DFT results

NbCd3 [Pm-3m, #221] by N12 (remark: without LO-TO splitting) -> ω_max(Γ) 182 cm-1
CuAsTe [Pmn2_1, #31] by DFT-PBEsol -> volume per atom 20.6 Å³/atom
CuAu-type InGaAs2 by DFT-PBEsol (remark: without LO-TO splitting) -> ω_max(Γ) 240 cm-1
Cd3Zn2STe4 [Cm, #8] by PET-MAD-S 1.6 (machine-learned potential) -> volume per atom 30.3 Å³/atom
PbGeSi [C2/m, #12] by PET-OMat-S (machine-learned potential) -> heat of formation 0.25 eV atom⁻¹
Ti2AlC [R-3m, #166], biaxially strained by -1% in the (11-20) plane by PET-OMat-S (machine-learned potential) (remark: without LO-TO splitting) -> ω_max(Γ) 664 cm-1
CsK2Au3Bi2 [R-3m, #166] by optPBE-vdW -> direction-averaged hole mass m_h (harmonic mean) 0.294 mₑ, G_Hill 9.54 GPa, Young's modulus E in the Hill approximation 24.43 GPa, elastic stiffness c11 27.47 GPa, elastic stiffness c12 11.65 GPa
Sc2As [P-62m, #189] by DFT-HSE06 -> calculated bandgap 0.00 eV
hexagonal GaTe by DFT (LDA) -> calculated lowest direct bandgap 0.518 eV; vs experiment: GaTe (P63/mmc): smallest direct gap = 1.45 eV (film, optical transmission)
NH4Br [Imm2, #44] by DFT-r2SCAN -> ρ 2.028 g/cc, nearest-neighbor distance averaged over all atoms 1.242 Å; vs experiment: NH4Br (solid, Pm-3m): density = 2.43 g/cm³ (298 K)
Mo2SSe2Te [Pm, #6], biaxially strained by -2% in the (001) plane by HSE06+D3 (remark: without LO-TO splitting) -> ω_max(Γ) 430 cm-1
W2Nb2CN [P3m1, #156] by PET-MAD-S 1.6 (machine-learned potential) -> G_Hill 67.05 GPa, Young's modulus E in the Hill approximation 185.3 GPa, elastic stiffness c11 372.9 GPa, elastic stiffness c12 178.1 GPa, elastic stiffness c13 219.6 GPa, elastic stiffness c33 386.5 GPa